* SiO2 [P6522], +0.75% [0001] uniaxial strain: PBEsol avg. transverse strain ε_T -0.256 %
* SiP, 2D sheet, at the lattice parameters of GeP: PBE0@PBE calculated band-gap energy 2.99 eV
* FeCoB2 [Pmc21], +2.4% [001] uniaxial strain: PBE density of states within about 0.2 eV of the Fermi energy 0.538 states/eV per atom, electron spin polarization in an energy window around E_F -59.18 %, maximum site-projected spin moment 1.199 μ_B, energy relative to the unstrained structure 3.234 meV atom⁻¹, axial stress under uniaxial loading (tensile positive) 5.702 GPa
* Ti [P6/mmm], +1% uniaxial strain along [11-20], other dimensions held: GFN1-xTB (tight binding) energy relative to the unstrained structure 2.092 meV atom⁻¹, axial stress under uniaxial loading (tensile positive) 2.274 GPa
* ordered MoS1.75Se0.25 [Pm], -4.5% equibiaxial strain in (001): GFN1-xTB (tight binding) (remark: doubtful: it relaxed to a cell whose proportions differ from the given one's by over 8%) V/N 16.8 A^3/atom
* Fe2Ni5 [C2/m]: revPBE calculated band-gap energy 0.00 eV
* Pt3Ag [Cmmm], -1% [001] uniaxial strain: PET-OMat-S (machine-learned potential) V/N 15.9 A^3/atom; vs experimental value: unstrained Pt3Ag (Pm-3m): volume 14.83 Å³/atom (diffraction)
* NbWIr6 [P-6m2], -2% [0001] uniaxial strain: CHGNet 0.3.0 (machine-learned potential) energy relative to the unstrained structure 3.159 meV atom⁻¹, axial stress under uniaxial loading (tensile positive) -3.472 GPa